Calculated properties

ordered Zn0.5Hg0.5Te (P-4m2); GGA-PBEsol; volume: 31.2 Å³/atom
GaIn5Se6 (Cm); PBE+D3(BJ); volume: 28.3 Å³/atom
IClF6 (Cm); DFT-LDA; volume: 14.4 Å³/atom
orpiment (As2S3); rev-vdW-DF2; volume: 22.7 Å³/atom; vs experiment: volume 23.38 Å³/atom (diffraction)